Calculated properties

Task: estimate the PBEsol result for CuAgO (Cmme).
Answer: ρ_calc 7.088 g cm⁻³, average nearest-neighbour interatomic distance 1.907 Å, average nearest-neighbor distance around Cu (CN = 2) 1.810 Å and average nearest-neighbor distance around Ag (CN = 2) 2.102 Å

Q: What does PBEsol give for CuAl (Pmmn)?
A: The volume is 13.2 Å3/atom.
In the lab, CuAl (C2/m) shows a volume of 14.03 Å³/atom (diffraction).

Q: What does PBEsol give for L12 AuPd3 (Pm-3m)?
A: The heat of formation is -0.05 eV per atom.

Task: estimate the r2SCAN result for ordered Ta0.5Nb0.5P (P4/mmm).
Answer: ρλ along the c-axis 6.045 10⁻¹⁶ Ω m²